- rhombohedral ordered Si₀.₅Ge₀.₅ (R-3m, No. 166), uniaxially strained by +1% along [11-20]: PET-MAD-S 1.6 (machine-learned potential) volume 22 Å³ per atom
- tetragonal WKCsF₆ (P4/nmm, No. 129): WC volume 19 Å³ per atom
- monoclinic ordered Ga₀.₅Al₀.₅P₀.₈₇₅Sb₀.₁₂₅ (Pm, No. 6): DFT (PBEsol) volume 21 Å³ per atom
- monoclinic ordered Ta₀.₅Nb₀.₅N (C2/m, No. 12), uniaxially strained by -0.8% along [100]: CHGNet 0.3.0 (machine-learned potential) volume 11 Å³ per atom
- rhombohedral ordered Cd₀.₂Zn₀.₈S₀.₆Se₀.₄ (R3m, No. 160): DFT-LDA volume 21 Å³ per atom
- monoclinic CuCoTe₄ (P2₁/c, No. 14): PW91 volume 23 Å³ per atom
- Cd3HgTe4 (R3m): Stillinger-Weber (force field) volume 34 Å³ per atom
- CdCl2-type nickel(II) chloride, pressurized to 1.5 GPa: DFT-LDA volume 17 Å³ per atom; vs experiment: NiCl2 (R-3m) at ambient pressure: volume = 20.31 Å³/atom (diffraction)